Formula	Symmetry	Functional	Mean atomic volume [Å³/atom]	experiment
Ba$_3$Sr$_6$Zn	P$\bar{3}$m1	DFT-r2SCAN	56	-
WRh2Pt	Amm2	DFT-r2SCAN	14	-
Ge$_2$O$_7$SnZr	C2	DFT-r2SCAN	14	-
AlNa$_3$S$_3$	P2$_1$/c	DFT-r2SCAN	22	volume = 22.22 Å³/atom (diffraction)
Ni$_5$Rh$_4$Ru	C2/m	DFT-r2SCAN	12	-
NpO$_4$Sr$_2$	Pbam	r2SCAN+U	16	-
Cs10Te4S	I4/m	r2SCAN+rVV10	55	-
InLa$_2$Pd$_3$Zn$_4$	P$\bar{4}$m2	DFT-r2SCAN	20	-